First-principles data

With DFT (PBEsol), we obtain for the (11-20) face of vanadium gold copper carbide (V4AuCuC2) [P-6m2] (5.8 Å thick) a calculated band gap of 0.00 eV.
With hybrid DFT (HSE06), we obtain for the (11-20) face of magnesium yttrium copper phosphide (MgYCuP2) [P3m1] (12.0 Å thick) a calculated band gap of 1.26 eV.
With hybrid DFT (HSE06), we obtain for CmAs [Fm-3m] a calculated band gap of 0.00 eV.
Calculations on an intermetallic Rh3Pt7(100) slab [C2/m] (20.6 Å thick) with hybrid DFT (HSE06) yield a calculated band gap of 0.00 eV.
With PBEsol+DMFT, we obtain for manganese iron telluride (MnFe3Te4) [P-43m] (remark: not the ground state) a calculated band gap of 0.00 eV.
Calculations on the (010) surface of AgSbSe [Pnma] (4.3 Å film) with hybrid DFT (HSE06) yield a calculated band gap of 0.81 eV.
Calculations on zirconium tungsten germanide (ZrWGe) [Pnma] with vdW-DF3-opt1 yield a calculated band gap of 0.00 eV.
Calculations on a 2D sheet of palladium tin telluride (Pd5SnTe2) [I4/mmm] (1-layer slab) with optB88-vdW yield a calculated band gap of 0.00 eV.
Calculations on lead cadmium mercury selenide (PbCd2HgSe4) [I-42m] with DD-r²SCANH yield a calculated band gap of 1.93 eV.
With hybrid DFT (HSE06), we obtain for titanium silver telluride (Ti3AgTe6) [R-3] a calculated band gap of 0.00 eV.
Calculations on the (110) face of cesium indium bromide (CsInBr3) [Fm-3m] (12.1 Å thick) with HISS yield a calculated band gap of 1.72 eV.
Calculations on a (110)-oriented film of cesium sodium scandium hydride (Cs2NaScH6) (with a thickness of about 9 Å) with HSEsol yield a calculated band gap of 3.83 eV.
Calculations on intermetallic NbMoPt4 [Pmmm] with WC yield a calculated band gap of 0.00 eV.
With HISS, we obtain for an intermetallic Ca5Ag(110) slab [P4/mmm] (5.3 Å thick) a calculated band gap of 0.00 eV.
Calculations on BaMgPH [P3m1] with DD-RSH-CAM yield a calculated band gap of 2.78 eV.
With hybrid DFT (HSE06), we obtain for the (110) face of potassium lithium indium arsenide (K2LiInAs2) [Cmce] (9.9 Å thick) a calculated band gap of 1.34 eV.
Calculations on an intermetallic Co3Al4(11-20) slab [R3m] (5.4 Å thick) with PBEsol+DMFT yield a calculated band gap of 0.00 eV.
With HISS, we obtain for the (11-20) face of silver monochloride (AgCl) [R3m] (8.4 Å thick) a calculated band gap of 3.73 eV. Experiment gives bulk AgCl (Fm-3m) a band gap of 3.0 eV.
With hybrid DFT (HSE06), we obtain for an intermetallic TiAgIn(100) slab [C2/m] (14.3 Å thick) a calculated band gap of 0.00 eV.
With hybrid DFT (HSE06), we obtain for an intermetallic Nb2IrPd(110) slab [P4/mmm] (6.0 Å thick) a calculated band gap of 0.00 eV.
With hybrid DFT (HSE06), we obtain for ordered GeS0.375Se0.375Te0.25 [Cm] a calculated band gap of 1.37 eV.
Calculations on the (101) surface of Sc5IrZn4 [P4/mmm] (12.8 Å film) with DFT (PBEsol) yield a calculated band gap of 0.00 eV.
Calculations on Mg4WTe3O16 [C2] with DFT (PBEsol) yield a calculated band gap of 2.18 eV.
With hybrid DFT (HSE06), we obtain for CoCu2Al3 [P3m1] a calculated band gap of 0.00 eV.